Simulation summary

Q: What does LDA give for a sheet of Nb2Se3 [P3m1] (2 layers)?
A: The theoretical band-gap energy is 0.00 eV.
As measured, bulk Nb2Se3 (P21/m) has a band gap of 0 eV (a metal, no gap).

Q: What does HSE06 give for RaN2 [C2/c]?
A: The theoretical band-gap energy is 0.00 eV.

Q: What does HSE03 give for monoclinic Ga4Al6P2Sb3As5 [C2]?
A: The theoretical band-gap energy is 1.47 eV.

Task: estimate the SOGGA result for monoclinic YScIn2N4(010) surface [P21/m] (8.3 Å thick layer) (remark: doubtful: the gap is so narrow that the bands may be crossed or inverted).
Answer: theoretical band-gap energy 0.04 eV

Q: What does HSE06 give for monoclinic Sc2VC2(010) surface [C2/c] (19.3 Å thick layer)?
A: The theoretical band-gap energy is 0.00 eV.

Q: What does PBEsol give for trigonal CdZn2Se3(11-20) surface [P3m1] (4.1 Å thick layer)?
A: The theoretical band-gap energy is 2.18 eV.

Task: estimate the vdW-DF2 result for monoclinic Au6Ag2Zn3 [C2/m].
Answer: theoretical band-gap energy 0.00 eV

Task: estimate the HSE06 result for orthorhombic Pt2Cu(001) surface [Cmcm] (9.7 Å thick layer).
Answer: theoretical band-gap energy 0.00 eV